Simulation summary

orthorhombic La4Ag5Au (Amm2) by r2SCAN+SOC -> cell volume per atom 26.2 Å³ per atom
trigonal Ba3As2S8 (P-3m1), biaxial ε_∥ = -1.5%, (0001) plane by BLYP -> m_e* 0.38 m_0
beta-Al2TiO5 (Cmcm), under uniaxial strain of +1% in the [001] direction by vdW-DF2 -> direction-averaged hole mass m_h (harmonic mean) 1.095 m_0
MgP2O6 (C2/m) by r²SCAN -> mean distance d_avg of the 5 nearest atoms from the P site 1.660 Å
orthorhombic La2NiZn3 (Pmm2) by optB88-vdW -> calculated energy gap 0.00 eV
tetragonal SiC (P-4m2) by PET-OMat-S (machine-learned potential) -> formation enthalpy 0.54 eV/atom; vs lab value: SiC (cubic, beta, F-43m): formation enthalpy = -65.3 kJ/mol (298.15 K)
tetragonal CoAg2Cu2 (I4/mmm), biaxial ε_∥ = +1%, (001) plane by mTASK -> density of electronic states g(E) within roughly 0.2 eV on either side of the Fermi level 0.371 states/eV per atom, spin polarisation near the Fermi level -34.24 %, maximum spin magnetic moment on a single atom 2.010 Bohr magnetons
SrLa2SnO6 (R-3) by WC -> m_e* 0.49 m_0
corundum-type V2O3, +1% biaxial (11-20) strain at constant perpendicular cell length by PBEsol+DMFT -> max. long-lived d moment (PM state) 1.691 Bohr magnetons, maximum equal-time d-shell moment 2.081 Bohr magnetons, quasiparticle mass enhancement 1/Z 5.247
trigonal AlGeTe3 (P-31m) by r²SCAN (remark: doubtful) -> m_e* 0.29 m_0
orthorhombic Ni5Si (Cmmm), spin-polarized, FM by GGA-PBEsol -> net spin moment 0.07 μB/atom
rhombohedral Sc4CuZnGa2 (R-3m) by vdW-DF3-opt1 (remark: doubtful: it includes the strain energy of another functional's geometry) -> formation enthalpy -0.53 eV/atom
trigonal RbLiGeF6 (P312) by HSE -> calculated direct band gap 8.708 eV
MnFe8Ni3 (Pmmm) by MS1 -> net spin moment 2.32 μB/atom
triclinic BiNbO4 (P-1), biaxial ε_∥ = +1%, (010) plane by r²SCAN -> m_e* 1.15 m_0
rhombohedral Zr5Al2C3 (R-3m), lattice parameters set to Ti5Al2C3 values by r²SCAN -> calculated energy gap 0.00 eV
orthorhombic LaMn2Si2N (Cmmm) by PET-OMat-S (machine-learned potential) -> cell volume per atom 13.9 Å³ per atom
PdTeSe (Pmn21) by PET-OMat-S (machine-learned potential) -> formation enthalpy -0.29 eV/atom
hexagonal CaAuBi (P6_3/mmc), pressure: 8 GPa by BEEF-vdW (remark: doubtful: it relaxed to a cell whose proportions differ from the given one's by over 8%) -> cell volume per atom 24.1 Å³ per atom; vs lab value: CaAuBi (F-43m) at ambient pressure: volume = 26.80 Å³/atom (diffraction)
tetragonal SnSe (I4/m), biaxial ε_∥ = -0.8%, (001) plane by GGA-PBEsol -> direction-averaged hole mass m_h (harmonic mean) 0.214 m_0, energy relative to the unstrained structure 0.430 meV per atom, average in-plane stress (tensile positive) -0.252 GPa; vs lab value: unstrained SnSe (orthorhombic Pnma (layered, black-phosphorus-like)): hole mass = 0.2 m_e (Shubnikov-de Haas oscillations)
Ru, biaxial ε_∥ = +0.8%, (0001) plane by HSE -> calculated energy gap 0.00 eV; vs lab value: unstrained Ru (P63/mmc): band gap = 0 eV (a metal, no gap)
tetragonal Re4Fe2PtNi3 (P4mm) by MACE-MPA-0 (machine-learned potential) (remark: without LO-TO splitting) -> highest optical phonon frequency at Γ 229 cm^-1
rhombohedral KVS2 (R3m) by GGA-PBEsol -> density of electronic states g(E) within roughly 0.2 eV on either side of the Fermi level 1.050 states/eV per atom, average band velocity magnitude at E_F 0.793 10⁵ m/s, spin polarisation near the Fermi level 99.96 %, maximum spin magnetic moment on a single atom 1.851 Bohr magnetons
RhPd3Cu4 (I4/mmm) by r²SCAN (remark: without LO-TO splitting) -> highest optical phonon frequency at Γ 227 cm^-1
tetragonal Ag3BiSe4 (I-42m) by GGA-PBEsol -> density of electronic states g(E) within roughly 0.2 eV on either side of the Fermi level 0.570 states/eV per atom
monoclinic Y8ON (C2), biaxial ε_∥ = -1.5%, (010) plane by MS1 -> density of electronic states g(E) within roughly 0.2 eV on either side of the Fermi level 1.268 states/eV per atom
trigonal SnGe2SeTe2 (P-3m1), biaxial ε_∥ = +2%, (11-20) plane by GGA-PBEsol -> cell volume per atom 26.6 Å³ per atom
K2SnHfSe4 (P-1) by PET-OMat-S (machine-learned potential) -> bulk elastic modulus 35 GPa
orthorhombic In8C4S2TeSe (Imm2) by PET-OMAD-S (machine-learned potential) -> cell volume per atom 17.8 Å³ per atom
tetragonal Ag5Au3 (P4/mmm) by EAM (force field) -> wavenumber of the lowest-lying optical phonon at the Brillouin zone centre (negative if imaginary) 35.66 cm^-1
Ti8Ir (I4/mmm) by PET-OMat-S (machine-learned potential) -> cell volume per atom 16.5 Å³ per atom
distorted-rutile NbO2 (I4_1/a) by MACE-MPA-0 (machine-learned potential) -> modulus of rigidity (Hill average) 68.31 GPa, VRH Young's modulus 184.9 GPa, C11 319.8 GPa, C12 131.3 GPa, C13 166.1 GPa, C33 327.2 GPa; vs lab value: shear modulus = 97.7 GPa (tetragonal, 298 K, Hill average from single-crystal constants, ultrasonic pulse), C11 = 433 GPa (single crystal, 293 K), C12 = 93 GPa (low-temperature phase (distorted rutile), single crystal, low temperature), C13 = 173 GPa (295 K, ultrasonic velocities), C33 = 388 GPa (low-temperature phase (distorted rutile), at low temperature)